Simulation summary

We ran HSE06 on Li4PoTe (space group P4/mmm) and found that its mean atomic volume is 23.7 Å³/atom.

We ran HSE06 on Al3In3P2Sb4 (space group P3m1) and found that its calculated bandgap is 0.15 eV.

When La2CoGe (space group R3m) is calculated with r2SCAN+rVV10, the average DOS within approximately ±0.2 eV of the Fermi level is 0.970 states/eV per atom and the average vF is 2.192 10⁵ m/s.

When Br8MgPb2Zn (space group C2/m) (uniaxial [010] strain of -4.5%, laterally clamped) is calculated with rVV10 (remark: without LO-TO splitting), the highest-frequency Γ mode without LO–TO splitting is 234 cm^-1.

When LaSiZn3 (space group I4mm) is calculated with r²SCAN, the average DOS within approximately ±0.2 eV of the Fermi level is 0.258 states/eV per atom, the Drude ħω_p (rms average over x, y and z) is 3.906 eV, the in-plane Drude plasma frequency is 4.340 eV, the free-carrier plasma energy in the c direction is 2.844 eV, the ρ × λ (directional average) is 21.84 10⁻¹⁶ Ω m² and the product of resistivity and electron mean free path in the ab plane is 18.83 10⁻¹⁶ Ω m².

When CrHf6In3Nb2 (space group Cmmm) is calculated with MACE-MPA-0 (machine-learned potential), the transverse sound velocity vt of the polycrystalline aggregate is 1.862 km s⁻¹ and the Debye temperature ΘD from the average sound velocity is 227.9 K.

When 2H-Se2W (pressure: 3 GPa) is calculated with PET-OMAD-S+D3(BJ) (machine-learned potential), the mean atomic volume is 18.1 Å³/atom. In the lab, Se2W (P63/mmc) at ambient pressure shows a volume of 20.15 Å³/atom (diffraction).

When Ag3BiSe4 (space group P-43m) is calculated with HSE06, the calculated bandgap is 0.00 eV.